Calculated properties

DFT-PBE gives Ge2CTe6 [C222] a calculated density of 4.191 g/cm3, an average nearest-neighbour interatomic distance of 2.425 angstrom, an a-axis lattice constant of 7.062 angstrom, a lattice constant b of 13.63 angstrom, a unit-cell parameter c of 7.596 angstrom and a mean radius of the first coordination shell around the tellurium site of 2.449 angstrom.
DFT-PBEsol predicts that Sn2Ge3Si3 [Cm] (+1% uniaxial strain along [100]) has an a-axis lattice constant of 13.63 angstrom, a lattice constant b of 4.093 angstrom, a unit-cell parameter c of 7.099 angstrom, a calculated density of 4.594 g/cm3, an average nearest-neighbour interatomic distance of 2.448 angstrom and a minimum first-shell coordination distance d_min of Ge of 2.412 angstrom.
DFT-PBEsol gives O₅V₂ [C2/m] (on the lattice of Ta2O5) (remark: doubtful: it relaxed to a cell whose proportions differ from the given one's by over 8%; without LO-TO splitting) a highest Γ-point phonon frequency of 939 cm^-1. Experimentally, unstrained O5V2 (layered O5V2 (PDF 41-1426), Pmmn) has a highest zone-centre phonon of 996 cm⁻¹ (powder, operando Raman spectroscopy).
DFT (LDA) gives Mg7La [P4/mmm] (+2% biaxial strain in the (001) plane, other dimensions held) an electronic DOS g(EF) of 0.565 states/eV per atom.
DFT-PBE predicts that β-Sn3N4 [P63/m] (-1% biaxial strain in the (11-20) plane) has an elastic strain energy of 1.890 meV per atom and an average of the two in-plane principal stresses (tension taken as positive) of -1.688 GPa.
PET-OMat-S (machine-learned potential) gives O₇TaY₃ [Cmcm] (-2% biaxial strain in the (001) plane) a volume of 13 Å3/atom. In experiments on unstrained O7TaY3 (C2221), the volume is 13.17 Å³/atom (diffraction).
DFT-r2SCAN gives ZrGeSi2O8 [C2] a volume of 16 Å3/atom.
PBE+U gives Cs₂O₃RbV [P2₁/c] an a-axis lattice constant of 8.335 angstrom, a lattice constant b of 7.178 angstrom, a unit-cell parameter c of 11.32 angstrom and a conventional-cell β of 94.80 °.